First-principles data

Within DFT (PBE), MnPd3SiGe (Pnma) is found to have a volume of 14.7 Å³ per atom.

Within vdW-DF-C09, Pb2ZrTiO6 (Amm2) (uniaxial strain ε = -2% along [100]) (remark: doubtful) is found to have a hole mass (harmonic mean over directions) of 0.553 m_e.

Within DFT (PBE), MgNiO2 (C2/m) (remark: doubtful) is found to have a lattice constant a of 15.49 Å, a lattice constant b of 2.994 Å, a lattice constant c of 5.145 Å, a density of 5.083 g/cm³, a mean distance to the nearest neighbour of 2.097 Å and a β of the conventional cell of 109.2 °.

Na2TaNbO6 (R3) was studied in r2SCAN meta-GGA (remark: doubtful), where its hole mass (harmonic mean over directions) equals 2.529 m_e.

KCaCO3F (P-6m2) was studied in GW (G0W0 from PBE), where its calculated band gap equals 6.88 eV.

Within HSE06@PBE, GaAlAs2 (P3m1) (biaxial ε∥ = +3.6%, (0001) plane) is found to have a calculated band gap of 1.07 eV.

Ca2ZrSnO6 (Amm2) was studied in MACE-MPA-0 (machine-learned potential) (remark: without LO-TO splitting), where its highest zone-center phonon equals 725 cm⁻¹.

Experimentally, Si (Fd-3m) has a volume of 20.02 Å³/atom (300 K, diffraction). Within WC, Si is found to have a volume of 20.4 Å³ per atom.

Within GW (G0W0 from PBE), cristobalite-type BPO4 (I-4) is found to have a calculated band gap of 10.44 eV.

Within r2SCAN+rVV10, Ga3N2Sb (P3m1) (biaxial ε∥ = +0.75%, (0001) plane) is found to have a lattice constant a of 3.182 Å, a lattice constant c of 11.39 Å, a density of 5.967 g/cm³, a mean distance to the nearest neighbour of 2.080 Å, a shortest distance from N to its first shell of neighbours of 1.945 Å and a longest distance from N to its first shell of neighbours of 1.988 Å.

Within PET-MAD-S 1.6 (machine-learned potential), Sn4SiGe3 (P3m1) (biaxial ε∥ = +1.5%, (0001) plane) is found to have an energy relative to the unstrained cell of 4.238 meV/atom and a mean in-plane stress, positive in tension of 1.573 GPa.

When Ge (Fd-3m) is measured, the shear modulus is 54.8 GPa and the Young's modulus is 132 GPa. lonsdaleite Ge was studied in AM05, where its shear modulus (Hill average) equals 49.26 GPa, its Young's modulus (Hill average) equals 119.5 GPa, its elastic constant C11 equals 136.9 GPa, its elastic constant C12 equals 35.81 GPa, its elastic constant C13 equals 30.14 GPa and its elastic constant C33 equals 158.0 GPa.